* rhombohedral Cs$_2$CaMgF$_6$ [R-3m]: r2SCAN0 formation energy -3.69 eV/atom
* Ca4TiN4 [P-1]: HSE06 volume 15.6 Å³/atom [measured: volume 15.77 Å³/atom (diffraction)]
* Na3PS4 [P-43m]: r2SCAN+rVV10 volume 38.5 Å³/atom [measured: Na3PS4 (P-421c): volume 21.44 Å³/atom (300 K, diffraction)]
* monoclinic KBiO$_2$ [P2/c]: HSE06 theoretical least direct gap 3.22 eV